Relaxed structures from a DFT study of interstitial W in Sb2Se3 (Pnma)

They can include metastable forms and reference structures, such as a clean host or a free molecule. Learned potentials proposed many of the starting structures, and made any amorphous part.

A periodic cell (Sb24Se36W, charge +4, atomic moments summing to 1.6 μB), relaxed in r2SCAN+rVV10:
61
Lattice="0 0 -11.609 0 -11.9659 0 -12.0115 0 0" pbc="T T T"
Sb -4.327 -5.027 -11.28
Sb -4.35 -9.078 -11.174
Sb -4.384 -0.981 -11.163
Se -10.276 -9.192 -10.895
Se -10.488 -5 -10.902
Se -10.303 -0.834 -10.923
W -8.592 -10.996 -10.307
Se -6.762 -5.039 -10.265
Se -6.811 -9.12 -10.04
Se -6.819 -0.922 -9.999
Se -3.598 -7.068 -9.468
Sb -11.602 -3.01 -9.452
Se -3.611 -2.989 -9.465
Sb -11.768 -10.979 -9.392
Se -3.427 -11.007 -9.384
Sb -11.63 -6.936 -9.419
Se -9.517 -10.985 -7.953
Se -9.41 -7.005 -8.014
Se -9.411 -2.965 -8.009
Sb -5.57 -10.974 -7.73
Sb -5.682 -6.973 -7.743
Sb -5.691 -3.034 -7.738
Se -0.536 -4.989 -7.501
Se -0.604 -8.955 -7.269
Se -0.604 -1.007 -7.268
Se -4.419 -4.997 -6.49
Se -4.417 -8.898 -6.419
Se -4.423 -1.074 -6.435
Sb -10.182 -4.979 -6.299
Sb -10.284 -8.811 -6.063
Sb -10.287 -1.14 -6.065
Sb -1.706 -10.933 -5.387
Se -7.458 -11.044 -5.324
Sb -1.773 -6.912 -5.257
Se -7.524 -6.971 -5.229
Se -7.529 -3.133 -5.221
Sb -1.793 -2.977 -5.224
Se -11.371 -10.96 -4.287
Se -11.33 -6.909 -4.348
Se -11.347 -3.046 -4.339
Sb -6.28 -9.004 -4.002
Sb -6.27 -1.085 -4.008
Sb -6.312 -5.044 -3.808
Se -2.464 -8.928 -3.553
Se -2.459 -4.966 -3.452
Se -2.492 -0.989 -3.536
Se -8.636 -8.931 -2.579
Se -8.632 -1.138 -2.575
Se -8.567 -5.038 -2.279
Sb -0.308 -8.926 -2.007
Sb -0.314 -0.938 -2.004
Se -5.375 -11.018 -1.763
Sb -0.276 -4.928 -1.72
Se -5.424 -7.085 -1.527
Se -5.419 -2.982 -1.52
Sb -7.867 -11.018 -1.274
Se -1.461 -10.905 -0.641
Sb -7.794 -6.996 -0.486
Se -1.475 -6.974 -0.543
Sb -7.801 -3.094 -0.501
Se -1.477 -2.879 -0.538

A periodic cell (Sb24Se36W, charge +2), relaxed in r2SCAN+rVV10 with forces of up to 0.33 eV/Å left:
61
Lattice="0 0 -11.609 0 -11.9659 0 -12.0115 0 0" pbc="T T T"
Sb -4.399 -9.078 -11.182
Sb -4.322 -5.017 -11.247
Sb -4.43 -0.958 -11.216
Se -10.284 -9.165 -10.932
Se -10.472 -5.007 -10.895
Se -10.288 -0.865 -10.937
W -8.59 -11.01 -10.356
Se -6.768 -5.04 -10.267
Se -6.83 -9.131 -9.918
Se -6.819 -0.856 -9.887
Sb -11.759 -11.01 -9.472
Se -3.611 -7.063 -9.457
Sb -11.589 -7.022 -9.495
Sb -11.625 -3.01 -9.472
Se -3.639 -2.975 -9.467
Se -3.454 -10.998 -9.404
Se -9.565 -10.981 -7.971
Se -9.445 -6.981 -7.966
Se -9.458 -2.982 -7.974
Sb -5.61 -10.965 -7.796
Sb -5.694 -6.979 -7.737
Sb -5.704 -3.013 -7.719
Se -0.61 -4.968 -7.34
Se -0.656 -8.936 -7.214
Se -0.659 -1.01 -7.218
Se -4.42 -4.97 -6.467
Se -4.433 -8.887 -6.416
Se -4.446 -1.064 -6.426
Sb -10.259 -4.973 -6.224
Sb -10.304 -8.852 -6.087
Sb -10.309 -1.107 -6.095
Sb -1.749 -10.928 -5.352
Se -7.496 -11.052 -5.314
Sb -1.773 -6.904 -5.3
Sb -1.798 -2.998 -5.269
Se -7.524 -6.98 -5.202
Se -7.531 -3.133 -5.206
Se -11.403 -10.961 -4.276
Se -11.371 -6.938 -4.297
Se -11.387 -3.005 -4.272
Sb -6.285 -9.024 -3.993
Sb -6.289 -1.075 -3.997
Sb -6.29 -5.042 -3.819
Se -2.498 -8.922 -3.529
Se -2.521 -0.988 -3.518
Se -2.501 -4.965 -3.423
Se -8.634 -8.941 -2.576
Se -8.644 -1.143 -2.573
Se -8.565 -5.036 -2.268
Sb -0.34 -8.93 -2.005
Sb -0.345 -0.936 -2.006
Sb -0.333 -4.94 -1.779
Se -5.405 -11.019 -1.714
Se -5.417 -7.078 -1.55
Se -5.415 -2.991 -1.53
Sb -7.944 -11.026 -1.187
Se -1.486 -10.895 -0.609
Sb -7.778 -7.013 -0.494
Se -1.478 -6.992 -0.513
Sb -7.802 -3.1 -0.513
Se -1.467 -2.885 -0.518

A periodic cell (Sb24Se36W, charge +2, atomic moments summing to 1.7 μB), relaxed in r2SCAN+rVV10:
61
Lattice="0 0 -11.609 0 -11.9659 0 -12.0115 0 0" pbc="T T T"
Sb -4.334 -9.043 -11.152
Sb -4.316 -5.008 -11.24
Sb -4.375 -0.962 -11.174
Se -10.371 -9.242 -10.922
Se -10.44 -5.008 -10.939
Se -10.331 -0.823 -10.889
W -8.458 -10.988 -10.209
Se -6.759 -5.029 -10.249
Se -6.831 -0.995 -10.02
Se -6.815 -9.051 -9.931
Sb -11.884 -11.019 -9.585
Sb -11.546 -7.005 -9.536
Sb -11.589 -3.019 -9.516
Se -3.508 -10.995 -9.365
Se -3.594 -7.045 -9.425
Se -3.606 -2.985 -9.434
Se -9.66 -10.967 -7.975
Se -9.427 -6.991 -7.979
Se -9.439 -2.994 -7.977
Sb -5.684 -10.943 -7.762
Sb -5.705 -6.958 -7.731
Sb -5.696 -3.018 -7.726
Se -0.595 -4.982 -7.358
Se -0.634 -8.928 -7.235
Se -0.645 -1.029 -7.231
Se -4.419 -4.974 -6.46
Se -4.461 -8.909 -6.421
Se -4.472 -1.038 -6.433
Sb -10.248 -4.979 -6.229
Sb -10.3 -8.854 -6.082
Sb -10.303 -1.107 -6.107
Sb -1.733 -10.926 -5.389
Se -7.501 -11.045 -5.286
Sb -1.771 -6.889 -5.336
Sb -1.771 -2.99 -5.308
Se -7.529 -6.998 -5.195
Se -7.531 -3.114 -5.191
Se -11.4 -10.961 -4.281
Se -11.387 -6.946 -4.275
Se -11.374 -3.015 -4.285
Sb -6.288 -9.019 -3.972
Sb -6.279 -1.077 -3.984
Sb -6.315 -5.046 -3.782
Se -2.513 -8.926 -3.571
Se -2.51 -0.991 -3.553
Se -2.507 -4.962 -3.466
Se -8.624 -8.966 -2.513
Se -8.615 -1.096 -2.507
Se -8.562 -5.045 -2.286
Sb -0.383 -8.941 -2.019
Sb -0.368 -0.957 -1.999
Sb -0.358 -4.95 -1.826
Se -5.329 -11.003 -1.71
Se -5.422 -7.062 -1.527
Se -5.421 -2.996 -1.521
Sb -7.835 -11.008 -1.144
Se -1.557 -10.92 -0.618
Sb -7.786 -6.994 -0.468
Se -1.502 -6.987 -0.538
Sb -7.811 -3.093 -0.488
Se -1.494 -2.906 -0.526

A periodic cell (Sb24Se36W, atomic moments summing to 1.4 μB), relaxed in r2SCAN+rVV10:
61
Lattice="0 0 -11.609 0 -11.9659 0 -12.0115 0 0" pbc="T T T"
Se -10.549 -9.002 -11.083
Sb -3.881 -8.92 -11.071
Se -10.445 -1.046 -11.063
Se -10.473 -5.048 -11.036
Sb -4.173 -5.005 -11.025
Sb -4.222 -0.852 -11
Se -6.602 -4.957 -10.165
Se -6.628 -0.993 -10.066
Se -7.216 -8.937 -9.901
Sb -11.706 -11.029 -9.78
Sb -11.772 -7.015 -9.71
Sb -11.644 -3.026 -9.682
Se -3.429 -2.989 -9.288
Se -3.44 -10.775 -9.198
Se -3.387 -7.082 -9.196
W -5.225 -8.849 -8.604
Se -9.557 -10.98 -8.104
Se -9.613 -7.016 -8.117
Se -9.464 -3.013 -8.119
Sb -5.633 -2.991 -7.73
Sb -6.362 -11.196 -7.531
Sb -6.479 -6.525 -7.514
Se -0.619 -5 -7.376
Se -0.626 -0.997 -7.385
Se -0.664 -8.981 -7.325
Se -4.489 -5.042 -6.491
Se -4.516 -0.871 -6.533
Se -4.332 -9.064 -6.257
Sb -10.248 -5.005 -6.327
Sb -10.276 -1.029 -6.311
Sb -10.305 -9.003 -6.239
Sb -1.775 -10.929 -5.443
Sb -1.755 -6.998 -5.415
Sb -1.753 -2.992 -5.436
Se -7.521 -10.959 -5.056
Se -7.427 -7.091 -5.06
Se -7.421 -3.024 -5.117
Se -11.357 -10.984 -4.369
Se -11.346 -6.986 -4.372
Se -11.368 -2.995 -4.441
Sb -6.044 -9.048 -3.802
Sb -6.196 -1.083 -3.768
Sb -6.159 -4.985 -3.719
Se -2.449 -8.978 -3.588
Se -2.448 -4.949 -3.607
Se -2.494 -1.014 -3.615
Se -8.38 -9.008 -2.307
Se -8.442 -4.988 -2.305
Se -8.433 -0.989 -2.304
Sb -0.317 -1.01 -2.062
Sb -0.252 -8.948 -2.043
Sb -0.276 -4.914 -2.001
Se -5.267 -6.995 -1.474
Se -5.263 -2.982 -1.54
Se -5.251 -10.946 -1.35
Se -1.496 -6.901 -0.758
Se -1.483 -10.977 -0.724
Se -1.528 -2.956 -0.659
Sb -7.698 -10.989 -0.496
Sb -7.677 -7.033 -0.52
Sb -7.664 -3.043 -0.501

A periodic cell (Sb24Se36W, charge -2, atomic moments summing to 1.6 μB), relaxed in r2SCAN+rVV10 with forces of up to 0.10 eV/Å left:
61
Lattice="0 0 -11.609 0 -11.9659 0 -12.0115 0 0" pbc="T T T"
Sb -3.841 -9.068 -11.386
Sb -3.748 -0.939 -11.319
W -5.764 -11.042 -11.138
Sb -4.254 -5.031 -11.138
Se -10.474 -5.01 -10.989
Se -10.597 -8.94 -10.937
Se -10.564 -1.078 -10.927
Se -6.651 -4.987 -10.113
Se -6.947 -9.109 -9.91
Se -6.911 -0.863 -9.682
Sb -11.773 -10.998 -9.586
Sb -11.775 -6.94 -9.621
Sb -11.769 -3.075 -9.641
Se -3.549 -7.091 -9.418
Se -3.528 -2.895 -9.402
Se -3.517 -10.953 -9.34
Se -9.576 -10.966 -8.068
Se -9.562 -6.969 -8.091
Se -9.567 -3.03 -8.098
Sb -5.72 -2.801 -7.876
Sb -5.669 -7.003 -7.705
Sb -5.781 -10.92 -7.642
Se -0.658 -8.969 -7.317
Se -0.649 -0.991 -7.315
Se -0.671 -4.964 -7.247
Se -4.456 -4.982 -6.485
Se -4.481 -0.943 -6.394
Sb -10.289 -8.972 -6.268
Se -4.444 -8.901 -6.324
Sb -10.264 -1.044 -6.298
Sb -10.24 -5.021 -6.246
Sb -1.724 -2.998 -5.363
Sb -1.726 -10.927 -5.306
Sb -1.757 -6.903 -5.349
Se -7.511 -11.002 -5.154
Se -7.616 -6.924 -5.189
Se -7.601 -3.045 -5.213
Se -11.339 -6.992 -4.367
Se -11.335 -2.972 -4.351
Se -11.334 -10.953 -4.321
Sb -6.365 -4.986 -3.968
Sb -6.325 -9.044 -3.691
Sb -6.313 -1.015 -3.733
Se -2.428 -8.922 -3.527
Se -2.418 -4.955 -3.526
Se -2.422 -0.993 -3.541
Se -8.564 -1.034 -2.29
Se -8.549 -8.997 -2.212
Se -8.439 -4.986 -2.158
Se -5.11 -10.972 -1.969
Sb -0.24 -8.874 -1.955
Sb -0.162 -4.963 -1.982
Sb -0.228 -1.003 -1.978
Se -5.261 -2.924 -1.459
Se -5.311 -7.087 -1.386
Se -1.447 -10.922 -0.662
Se -1.481 -6.857 -0.669
Se -1.459 -3.017 -0.691
Sb -7.657 -3.034 -0.451
Sb -8.345 -11.039 -0.446
Sb -7.661 -7.116 -0.259

A periodic cell (Sb24Se36W, charge -4), relaxed in r2SCAN+rVV10 with forces of up to 0.10 eV/Å left:
61
Lattice="0 0 -11.609 0 -11.9659 0 -12.0115 0 0" pbc="T T T"
Sb -3.734 -0.899 -11.375
Sb -3.785 -9.133 -11.344
W -5.628 -11.075 -11.131
Sb -4.265 -5.076 -11.088
Se -10.516 -5.009 -11
Se -10.626 -8.939 -10.936
Se -10.578 -1.083 -10.936
Se -6.626 -4.968 -10.016
Se -6.955 -9.131 -9.895
Sb -11.845 -3.076 -9.682
Sb -11.809 -11.005 -9.616
Sb -11.838 -6.953 -9.637
Se -6.842 -0.811 -9.54
Se -3.581 -7.149 -9.372
Se -3.499 -2.84 -9.393
Se -3.497 -10.932 -9.241
Se -9.608 -3.011 -8.169
Se -9.594 -10.967 -8.108
Se -9.598 -6.957 -8.144
Sb -5.665 -2.762 -7.91
Sb -5.724 -10.911 -7.614
Sb -5.688 -7.017 -7.62
Se -0.688 -8.962 -7.336
Se -0.688 -4.963 -7.283
Se -0.68 -0.985 -7.328
Se -4.457 -5.019 -6.419
Sb -10.271 -1.051 -6.357
Sb -10.304 -8.963 -6.303
Sb -10.186 -5.019 -6.278
Se -4.466 -0.909 -6.331
Se -4.436 -8.865 -6.171
Sb -1.793 -6.89 -5.393
Sb -1.728 -3.016 -5.409
Sb -1.749 -10.922 -5.29
Se -7.738 -6.823 -5.309
Se -7.675 -3.021 -5.325
Se -7.541 -10.993 -5.085
Se -11.338 -6.985 -4.434
Se -11.333 -2.977 -4.402
Se -11.33 -10.932 -4.328
Sb -6.466 -4.947 -4.066
Sb -6.334 -9.071 -3.652
Sb -6.311 -1.019 -3.69
Se -2.421 -4.957 -3.555
Se -2.401 -1.005 -3.552
Se -2.411 -8.903 -3.518
Se -8.54 -1.037 -2.261
Se -8.475 -4.95 -2.168
Se -8.484 -9.035 -2.085
Se -5.145 -10.987 -2.036
Sb -0.192 -8.85 -2.001
Sb -0.158 -4.96 -1.999
Sb -0.18 -1.002 -2.02
Se -5.245 -2.983 -1.505
Se -5.306 -7.091 -1.283
Se -1.399 -10.925 -0.749
Se -1.501 -6.852 -0.711
Se -1.473 -3.008 -0.748
Sb -7.647 -3.056 -0.515
Sb -8.182 -11.105 -0.284
Sb -7.642 -7.215 -0.141

A periodic cell (Sb24Se36W, charge -4, atomic moments summing to 1.5 μB), relaxed in r2SCAN+rVV10:
61
Lattice="0 0 -11.609 0 -11.9659 0 -12.0115 0 0" pbc="T T T"
Se -10.416 -4.775 -11.269
Sb -4.143 -4.916 -11.121
Se -10.423 -1.06 -11.02
Sb -4.182 -0.826 -10.962
Sb -3.142 -9 -10.802
Se -10.37 -8.97 -10.609
Se -6.626 -9.035 -10.381
Se -6.573 -4.976 -10.247
Se -6.635 -0.962 -10.191
Sb -11.782 -3.059 -9.966
Sb -11.773 -11.11 -9.812
Sb -0.762 -7.557 -9.794
Se -3.437 -2.932 -9.365
Se -3.52 -6.851 -9.215
Se -3.387 -10.997 -9.122
W -8.536 -8.764 -8.659
Se -9.249 -6.381 -8.566
Se -9.489 -11.164 -8.175
Se -9.613 -2.999 -8.017
Sb -6.479 -10.404 -7.462
Sb -6.657 -7.048 -7.495
Sb -5.632 -2.936 -7.447
Se -0.595 -9.036 -7.248
Se -0.695 -5.03 -7.225
Se -0.667 -0.974 -7.22
Sb -10.013 -9.2 -6.413
Se -4.705 -8.764 -6.396
Sb -10.219 -5.055 -6.381
Se -4.286 -4.809 -6.308
Se -4.422 -0.975 -6.324
Sb -10.346 -1.265 -6.1
Sb -1.791 -11.101 -5.4
Sb -1.683 -7.004 -5.391
Sb -2.054 -3.174 -5.445
Se -7.478 -3.036 -5.23
Se -7.662 -10.981 -5.083
Se -7.711 -6.965 -5.035
Se -11.342 -7.02 -4.287
Se -11.384 -3.009 -4.329
Se -11.473 -11.083 -4.151
Sb -6.247 -1.046 -3.801
Sb -6.341 -8.971 -3.712
Sb -6.198 -4.96 -3.684
Se -2.488 -8.991 -3.516
Se -2.436 -5.017 -3.513
Se -2.563 -1.066 -3.506
Se -8.532 -1.057 -2.371
Se -8.594 -8.963 -2.256
Sb -0.199 -8.988 -2.299
Se -8.482 -4.96 -2.329
Sb -0.241 -1.04 -2.26
Sb -0.1 -4.864 -1.973
Se -5.388 -10.97 -1.694
Se -5.343 -6.997 -1.677
Se -5.309 -2.994 -1.663
Se -1.391 -6.886 -0.806
Se -1.279 -10.946 -0.666
Se -1.536 -3.018 -0.669
Sb -7.698 -11.008 -0.492
Sb -7.712 -3.055 -0.525
Sb -7.628 -7.029 -0.428

A periodic cell (Sb24Se36W, charge +6), relaxed in r2SCAN+rVV10 with forces of up to 0.19 eV/Å left:
61
Lattice="0 0 -11.609 0 -11.9659 0 -12.0115 0 0" pbc="T T T"
Sb -4.327 -4.981 -11.215
Sb -4.303 -9.022 -11.134
Sb -4.341 -0.957 -11.122
Se -10.249 -9.258 -10.909
Se -10.499 -4.993 -10.873
Se -10.262 -0.755 -10.918
Se -6.77 -5.011 -10.219
Se -6.877 -9.09 -10.068
W -8.485 -10.975 -10.015
Sb -0.036 -10.975 -10.045
Se -6.892 -0.908 -10.015
Se -3.603 -7.044 -9.409
Sb -11.603 -6.927 -9.384
Sb -11.56 -3.011 -9.412
Se -3.629 -2.95 -9.41
Se -3.522 -10.969 -9.346
Se -9.371 -7.018 -7.989
Se -9.361 -2.944 -7.985
Se -9.398 -10.975 -7.897
Sb -5.697 -6.961 -7.688
Sb -5.714 -3.012 -7.662
Sb -5.621 -10.953 -7.504
Se -0.482 -4.978 -7.518
Se -0.545 -8.945 -7.234
Se -0.553 -1.003 -7.214
Se -4.438 -4.986 -6.452
Se -4.4 -1.051 -6.37
Se -4.402 -8.874 -6.342
Sb -10.086 -4.973 -6.343
Sb -10.287 -8.778 -5.975
Sb -10.288 -1.15 -5.963
Sb -1.656 -10.938 -5.46
Sb -1.745 -6.954 -5.295
Sb -1.736 -2.948 -5.299
Se -7.421 -11.018 -5.213
Se -7.512 -6.943 -5.162
Se -7.513 -3.098 -5.159
Se -11.343 -10.958 -4.272
Se -11.311 -6.889 -4.3
Se -11.318 -3.048 -4.286
Sb -6.247 -8.955 -3.892
Sb -6.227 -1.078 -3.899
Sb -6.268 -5.024 -3.784
Se -2.444 -8.939 -3.571
Se -2.457 -0.989 -3.577
Se -2.434 -4.973 -3.499
Se -8.619 -8.925 -2.495
Se -8.602 -1.097 -2.51
Se -8.562 -5.008 -2.279
Sb -0.285 -8.857 -2.076
Sb -0.288 -1.036 -2.09
Se -5.361 -10.992 -1.709
Sb -0.35 -4.941 -1.728
Se -5.414 -7.05 -1.494
Se -5.411 -2.955 -1.464
Sb -7.841 -11.001 -1.156
Se -1.515 -10.919 -0.724
Se -1.494 -7.008 -0.53
Sb -7.793 -6.94 -0.496
Sb -7.805 -3.107 -0.49
Se -1.495 -2.861 -0.54

A periodic cell (Sb24Se36W, charge -3, atomic moments summing to 0.8 μB), relaxed in r2SCAN+rVV10:
61
Lattice="0 0 -11.609 0 -11.9659 0 -12.0115 0 0" pbc="T T T"
Sb -3.846 -9.096 -11.407
Sb -3.708 -0.902 -11.329
W -5.675 -11.083 -11.151
Sb -4.252 -5.059 -11.113
Se -10.486 -5.022 -10.987
Se -10.636 -8.936 -10.935
Se -10.566 -1.08 -10.921
Se -6.638 -4.985 -10.079
Se -6.977 -9.133 -9.927
Sb -11.79 -3.08 -9.655
Sb -11.804 -11.009 -9.591
Sb -11.83 -6.949 -9.633
Se -6.865 -0.85 -9.583
Se -3.582 -7.119 -9.412
Se -3.522 -2.882 -9.389
Se -3.501 -10.956 -9.309
Se -9.586 -10.969 -8.093
Se -9.594 -6.974 -8.122
Se -9.569 -3.033 -8.127
Sb -5.7 -2.76 -7.934
Sb -5.742 -10.916 -7.641
Sb -5.674 -6.997 -7.613
Se -0.686 -8.97 -7.322
Se -0.686 -4.958 -7.262
Se -0.665 -0.995 -7.319
Se -4.439 -5.045 -6.41
Se -4.481 -0.927 -6.372
Sb -10.303 -8.981 -6.29
Se -4.417 -8.914 -6.285
Sb -10.226 -5.048 -6.264
Sb -10.267 -1.058 -6.327
Sb -1.783 -6.883 -5.373
Sb -1.73 -2.997 -5.371
Sb -1.736 -10.917 -5.283
Se -7.684 -6.812 -5.279
Se -7.614 -2.98 -5.237
Se -7.553 -10.997 -5.135
Se -11.339 -6.991 -4.405
Se -11.332 -2.975 -4.381
Se -11.328 -10.948 -4.323
Sb -6.41 -4.961 -4.012
Sb -6.343 -1.007 -3.751
Sb -6.342 -9.1 -3.641
Se -2.426 -8.903 -3.523
Se -2.416 -4.952 -3.533
Se -2.415 -1.001 -3.533
Se -8.557 -1.006 -2.262
Se -8.458 -4.963 -2.177
Se -8.512 -9.029 -2.14
Se -5.079 -10.923 -2.017
Sb -0.216 -8.858 -1.977
Sb -0.15 -4.957 -1.982
Sb -0.191 -1.009 -1.995
Se -5.25 -2.935 -1.487
Se -5.319 -7.098 -1.337
Se -1.409 -10.927 -0.723
Se -1.501 -6.85 -0.699
Se -1.463 -3.015 -0.712
Sb -7.65 -3.05 -0.506
Sb -8.25 -11.052 -0.334
Sb -7.645 -7.172 -0.162

A periodic cell (Sb24Se36W, charge -1, atomic moments summing to 0.7 μB), relaxed in r2SCAN+rVV10 with forces of up to 0.13 eV/Å left:
61
Lattice="0 0 -11.609 0 -11.9659 0 -12.0115 0 0" pbc="T T T"
Se -10.575 -9.012 -11.054
Sb -4.184 -0.884 -11.08
Sb -3.91 -8.944 -11.026
Se -10.462 -5.054 -11.011
Sb -4.213 -5.043 -11.041
Se -10.443 -1.03 -11.022
Se -6.613 -1.041 -10.225
Se -6.617 -4.902 -10.13
Se -7.255 -8.967 -9.897
Sb -11.766 -11.036 -9.751
Sb -11.804 -7.006 -9.717
Sb -11.647 -3.029 -9.669
Se -3.413 -2.949 -9.306
Se -3.475 -10.828 -9.186
Se -3.437 -7.132 -9.163
W -5.293 -8.952 -8.575
Se -9.62 -10.954 -8.102
Se -9.637 -7.02 -8.104
Se -9.465 -3.006 -8.109
Sb -5.593 -2.941 -7.743
Sb -6.468 -11.311 -7.544
Sb -6.49 -6.57 -7.54
Se -0.624 -4.992 -7.365
Se -0.63 -1.001 -7.36
Se -0.692 -8.973 -7.288
Se -4.503 -5.036 -6.524
Se -4.486 -0.836 -6.488
Sb -10.254 -5.009 -6.311
Sb -10.265 -1.014 -6.311
Sb -10.318 -8.99 -6.226
Se -4.265 -8.96 -6.23
Sb -1.79 -10.935 -5.414
Sb -1.771 -7.015 -5.404
Sb -1.76 -3.002 -5.408
Se -7.442 -10.898 -5.06
Se -7.423 -7.112 -5.111
Se -7.43 -3.015 -5.122
Se -11.343 -6.973 -4.352
Se -11.369 -2.997 -4.419
Se -11.356 -10.989 -4.345
Sb -5.856 -9.004 -3.967
Sb -6.172 -1.06 -3.79
Sb -6.204 -4.979 -3.734
Se -2.421 -8.974 -3.557
Se -2.464 -4.945 -3.574
Se -2.471 -1.023 -3.575
Se -8.344 -8.965 -2.349
Se -8.452 -5.014 -2.316
Se -8.424 -0.977 -2.331
Sb -0.278 -1.01 -2.052
Sb -0.205 -8.946 -2.011
Sb -0.281 -4.919 -2.006
Se -5.253 -3.016 -1.557
Se -5.231 -10.952 -1.439
Se -5.262 -6.971 -1.377
Se -1.471 -10.97 -0.732
Se -1.493 -6.907 -0.74
Sb -7.678 -10.953 -0.588
Sb -7.722 -7.045 -0.563
Se -1.502 -2.956 -0.642
Sb -7.633 -2.99 -0.445

A periodic cell (Sb24Se36W, charge -1, atomic moments summing to 2.2 μB), relaxed in r2SCAN+rVV10 with forces of up to 0.10 eV/Å left:
61
Lattice="0 0 -11.609 0 -11.9659 0 -12.0115 0 0" pbc="T T T"
Sb -3.793 -8.969 -11.32
Sb -4.252 -4.961 -11.151
Sb -3.635 -0.908 -11.188
W -5.687 -11.012 -11.133
Se -10.573 -8.957 -10.959
Se -10.489 -5.017 -11.007
Se -10.557 -1.065 -10.952
Se -6.629 -4.98 -10.086
Se -6.881 -9.082 -9.931
Se -6.859 -0.922 -9.846
Sb -11.756 -3.067 -9.654
Sb -11.767 -10.998 -9.642
Sb -11.763 -6.955 -9.641
Se -3.532 -7.07 -9.385
Se -3.535 -10.932 -9.298
Se -3.495 -2.917 -9.339
Se -9.559 -10.97 -8.092
Se -9.559 -6.973 -8.102
Se -9.558 -3.024 -8.104
Sb -5.708 -7.026 -7.752
Sb -5.712 -2.874 -7.811
Sb -5.846 -10.952 -7.526
Se -0.657 -8.959 -7.318
Se -0.672 -4.969 -7.26
Se -0.648 -1.003 -7.326
Se -4.471 -4.985 -6.513
Se -4.494 -0.962 -6.358
Sb -10.277 -8.978 -6.301
Se -4.492 -8.937 -6.336
Sb -10.242 -5.008 -6.254
Sb -10.262 -1.029 -6.319
Sb -1.754 -6.918 -5.383
Sb -1.738 -2.996 -5.395
Sb -1.731 -10.938 -5.337
Se -7.613 -6.963 -5.195
Se -7.607 -3.063 -5.2
Se -7.506 -11.014 -5.108
Se -11.359 -6.978 -4.356
Se -11.354 -2.98 -4.362
Se -11.346 -10.962 -4.334
Sb -6.404 -5.008 -3.918
Sb -6.331 -9.004 -3.689
Sb -6.315 -1.059 -3.683
Se -2.465 -4.959 -3.562
Se -2.445 -0.987 -3.554
Se -2.453 -8.941 -3.548
Se -8.55 -8.981 -2.2
Se -8.462 -5.003 -2.158
Se -8.557 -1.03 -2.242
Sb -0.254 -8.881 -2.029
Sb -0.229 -4.955 -2.048
Sb -0.254 -0.995 -2.018
Se -5.14 -10.988 -1.926
Se -5.287 -7.062 -1.38
Se -5.284 -2.937 -1.427
Se -1.437 -10.917 -0.658
Se -1.481 -6.897 -0.698
Se -1.478 -2.982 -0.692
Sb -8.289 -11.013 -0.4
Sb -7.663 -3.007 -0.386
Sb -7.667 -7.08 -0.3

A periodic cell (Sb24Se36W, charge +1, atomic moments summing to 0.6 μB), relaxed in r2SCAN+rVV10 with forces of up to 0.17 eV/Å left:
61
Lattice="0 0 -11.609 0 -11.9659 0 -12.0115 0 0" pbc="T T T"
Sb -3.616 -9.057 -11.202
Sb -4.271 -4.955 -11.193
W -5.719 -10.981 -11.128
Sb -3.513 -0.819 -11.118
Se -10.461 -5.027 -10.999
Se -10.541 -8.967 -10.947
Se -10.524 -1.072 -10.934
Se -6.652 -4.978 -10.134
Se -6.808 -9.077 -10.036
Se -6.757 -0.945 -10.034
Sb -11.718 -3.072 -9.652
Sb -11.731 -11.005 -9.634
Sb -11.731 -6.961 -9.645
Se -3.531 -7.027 -9.381
Se -3.495 -2.945 -9.346
Se -3.526 -10.92 -9.248
Se -9.537 -10.973 -8.062
Se -9.545 -6.977 -8.068
Se -9.534 -3.036 -8.069
Sb -5.709 -6.986 -7.787
Sb -5.696 -2.928 -7.832
Sb -5.99 -10.933 -7.344
Se -0.665 -8.962 -7.299
Se -0.654 -1.009 -7.316
Se -0.679 -4.981 -7.232
Se -4.477 -4.98 -6.508
Se -4.528 -8.954 -6.368
Se -4.53 -0.946 -6.392
Sb -10.291 -8.982 -6.279
Sb -10.268 -5.008 -6.26
Sb -10.282 -1.035 -6.29
Sb -1.764 -6.935 -5.358
Sb -1.757 -2.991 -5.38
Sb -1.74 -10.94 -5.342
Se -7.571 -11.006 -5.077
Se -7.556 -6.972 -5.145
Se -7.551 -3.06 -5.141
Se -11.366 -10.975 -4.318
Se -11.387 -6.982 -4.306
Se -11.386 -2.979 -4.324
Sb -6.292 -5.006 -3.801
Sb -6.334 -1.116 -3.755
Sb -6.359 -8.907 -3.741
Se -2.473 -8.962 -3.53
Se -2.482 -4.961 -3.546
Se -2.476 -0.982 -3.535
Se -8.593 -8.974 -2.266
Se -8.582 -1.015 -2.293
Se -8.479 -5.008 -2.211
Sb -0.259 -8.879 -2.052
Sb -0.27 -1.027 -2.056
Sb -0.261 -4.956 -2.033
Se -5.177 -10.987 -1.828
Se -5.303 -7.055 -1.484
Se -5.329 -2.956 -1.511
Se -1.46 -6.914 -0.669
Se -1.479 -2.977 -0.658
Se -1.402 -10.928 -0.624
Sb -8.351 -10.997 -0.475
Sb -7.704 -3.001 -0.455
Sb -7.688 -7.013 -0.436
